compound	symmetry	case	theory	remark	result	expt.
tetragonal GeSi3	P-4m2, No. 115	(100) plane strained biaxially by +1.5%	DFT (PBEsol)	doubtful: the gap is so narrow that the bands may be crossed or inverted	computed direct band gap 0.402 eV	-
monoclinic Fe2Co2Pd3Ni	P2/m, No. 10	(001) in-plane biaxial strain of +1.6%, no out-of-plane cell relaxation	WC	-	total magnetic moment per atom 1.43 μB per atom	-
orthorhombic ZrCr3N4	Cmmm, No. 65	-	DFT (PBE)	doubtful	density of states N(E) averaged over approximately EF ± 0.2 eV 0.383 states/eV per atom; degree of spin polarisation around EF 29.17 %	-
trigonal Ga2NAs	P3m1, No. 156	-	revTPSS	-	mean atomic volume 16.7 Å³/atom	-
tetragonal SrPCl	I4mm, No. 107	-	PET-OMat-S (machine-learned potential)	without LO-TO splitting	maximum zone-center phonon frequency (no LO-TO splitting) 342 cm^-1	-
rhombohedral Bi2SSeTe	R3m, No. 160	-	PBE+D3(BJ)	-	D_calc 7.542 g/cc; mean nearest-neighbour (NN) spacing 2.893 Å; cell length a 4.186 Å; length of lattice vector c 28.58 Å	-
L10-ordered iron platinum	-	(001) in-plane biaxial strain of +1%, no out-of-plane cell relaxation	MEAM (force field)	-	lowest optical-branch frequency at the BZ center (negative for an imaginary mode) 167.4 cm^-1	-
LiNbO3-type InFeO3	R3c	+2% biaxial strain in the (11-20) plane, other dimensions held	DFT (PBEsol)	not the ground state; doubtful	E_strain 7.195 meV per atom; average in-plane normal stress (+ tensile, − compressive) 4.174 GPa	-
rhombohedral Ca2LaFeO6	R-3, No. 148	(0001) plane strained biaxially by -1.2%	DFT (PBE)	-	largest single-site spin moment (m_max) 2.325 Bohr magnetons; E_strain 3.387 meV per atom; average in-plane normal stress (+ tensile, − compressive) -3.368 GPa	-
rhombohedral Hf3Zr2N5	R-3m, No. 166	uniaxial strain ε = +3% along [010]	DFT (PBE)	-	density of states N(E) averaged over approximately EF ± 0.2 eV 0.319 states/eV per atom; E_strain 11.59 meV per atom; axial stress under uniaxial loading (tensile positive) 10.43 GPa	-
orthorhombic Si2CN4	Aea2, No. 41	(001) plane strained biaxially by +3.6%	PBE+D3(BJ)	-	CBM effective mass 1.03 mₑ	-
LuIn2Ge	P4/mmm	-	DFT (PBEsol)	-	compression modulus 72 GPa	-
monoclinic K2Hg3Pb2S8	C2, No. 5	-	PET-OMat-S (machine-learned potential)	-	arithmetic mean of the Voigt and Reuss shear moduli 5.75 GPa; E_Hill 15.17 GPa; Poisson's ratio (Hill) 0.319; isotropic aggregate VP 2.118 km/s; isotropic aggregate VS 1.092 km/s; ΘD (elastic) 115.9 K	-
NiAs-type chromium antimonide	-	-	DFT (r2SCAN)	-	mean atomic volume 21.1 Å³/atom	volume = 19.88 Å³/atom (diffraction)
orthorhombic HfZrMo2Si2	Pmc21, No. 26	(001) plane strained biaxially by +1.6%	PET-OMat-S (machine-learned potential)	-	mean atomic volume 17.1 Å³/atom	-
tetragonal Cr5B2Si	I4/mcm, No. 140	-	DFT (PBEsol)	-	formation energy per atom -0.43 eV atom⁻¹	-
SbBN2	R3m	-	r²SCAN+rVV10	-	density of states N(E) averaged over approximately EF ± 0.2 eV 0.211 states/eV per atom; average electron speed at the Fermi level 5.218 10⁵ m/s	-
tetragonal TlScTe2	P4/mmm, No. 123	-	DFT (PBEsol)	-	average electron speed at the Fermi level 3.764 10⁵ m/s; elastic tensor component C11 56.42 GPa; elastic tensor component C12 64.22 GPa; elastic tensor component C13 32.74 GPa; elastic tensor component C33 97.98 GPa; elastic tensor component C44 -4.35 GPa	-
β′-NbRu	-	-	DFT (PBE)	-	mean atomic volume 16.1 Å³/atom	volume = 15.88 Å³/atom (diffraction)
cubic Tl3SbBr6	Fm-3m, No. 225	at 6 GPa	DFT (PBE)	-	cell length a 10.98 Å; D_calc 6.090 g/cc; mean nearest-neighbour (NN) spacing 2.936 Å; ⟨dNN⟩ (Br site, 2-fold coordination) 2.745 Å	-
trigonal Pb3S2Se	P-3m1, No. 164	-	DFT (PBE)	-	formation energy per atom -0.55 eV atom⁻¹	-
cubic trimolybdenum silicide	Fm-3m, No. 225	-	DFT (PBE)	-	D_calc 8.796 g/cc; mean nearest-neighbour (NN) spacing 2.686 Å; cell length a 6.202 Å; ⟨dNN⟩ (Mo site, 8-fold coordination) 2.686 Å	Mo3Si (cubic, Pm-3n): density = 8.8 g/cm³
tetragonal hafnium dioxide	P42/nmc, No. 137	(001) plane strained biaxially by +2%	DFT (PBE)	-	lowest optical-branch frequency at the BZ center (negative for an imaginary mode) -62.53 cm^-1	-
nickeline (nickel arsenide)	-	at 7.5 GPa	DFT-LDA	-	density of states N(E) averaged over approximately EF ± 0.2 eV 0.513 states/eV per atom; average electron speed at the Fermi level 6.024 10⁵ m/s	-